Mo2CoS4(100) surface in C2/m (t_film = 11.3 Å) was studied in PET-OMAD-S (machine-learned potential), where its γ_surf equals 2.70 J/m². Within DFT (PBE), Au4N3F3 in C2 is found to have a ΔH_f of 0.40 eV per atom. Within DFT (PBE), TiW(100) surface in Cmmm (t_film = 6.3 Å) is found to have an electron work function of 3.56 eV. PtNiSi(110) surface in F-43m (t_film = 7.8 Å) was studied in SevenNet-l3i5 (machine-learned potential), where its γ_surf equals 1.30 J/m². A P substitutional on O (site 3 of 8) in ordered YTa0.5Nb0.5O4 in P1 (1 in every 16 substituted) was studied in HSE06@PBE (remark: doubtful), where its computed largest energy gap near the Fermi level equals 1.373 eV. Within B3LYP, In substituting for Sn in KLiSnN2 in P-4m2 (16.7% In) is found to have a computed energy of the lowest unoccupied state relative to the highest occupied state of 0.936 eV, a net spin magnetisation per cell of 1 μ_B and a maximum local spin moment of 0.167 μ_B. Within DFT-LDA, PrFe2GaSb(100) surface in I4mm (t_film = 8.2 Å) (remark: doubtful) is found to have an electron work function of 4.34 eV. Within PBE+D3(BJ), a freestanding sheet of Bi3SbSe3Te3 in Pm (1L nanosheet) is found to have an average nearest-neighbor distance of 2.912 Å, a thickness excluding van der Waals radii of 7.676 Å, an a-axis lattice constant of 4.201 Å and a unit-cell parameter b of 7.245 Å. Li2AgP(0001) surface in P63/mmc (t_film = 11.5 Å) was studied in DFT (PBEsol), where its near-Fermi-level density of states (DOS, window half-width ≈ 0.2 eV) equals 0.079 states/eV per atom. The (100) surface of Hg5Se2Te3 in C2 (20.5 Å film) was studied in DFT (PBE), where its γ_surf equals 0.20 J/m². Within DFT-LDA, ordered Zr0.5Ti0.5GeSi(100) surface in C2 (t_film = 8.7 Å) is found to have a near-Fermi-level density of states (DOS, window half-width ≈ 0.2 eV) of 0.501 states/eV per atom. Within DFT (PBEsol), GeSiN2O in P21 is found to have an a-axis lattice constant of 5.372 Å, a unit-cell parameter b of 4.988 Å, a unit cell dimension c of 5.388 Å, a ρ of 3.725 g/cc, an average nearest-neighbor distance of 1.699 Å and a lattice parameter β (conventional cell) of 116.7 deg. A freestanding sheet of SnSb2Te4 in R-3m (1L nanosheet) was studied in r2SCAN+rVV10, where its E_vac − E_CBM equals 4.21 eV. A neutral Ti monovacancy in ordered Ti0.5Zr0.5N in P4/mmm (periodic cell with 32 atoms) was studied in DFT-LDA, where its near-Fermi-level density of states (DOS, window half-width ≈ 0.4 eV) equals 0.408 states/eV per atom. The (001) surface of MgTa2O6 in P42/mnm (9.2 Å film) was studied in DFT (PBE), where its computed smallest direct gap equals 2.614 eV. Measurements on bulk MgTa2O6 (P42/mnm) find a band gap of 4.28 eV (absorption edge in optical transmission). Within DFT (PBEsol), niobium tetratelluride (NbTe4) in P4/mcc is found to have a volume per atom of 28.3 Å³ per atom. In the lab, it shows a volume of 28.88 Å³/atom (diffraction).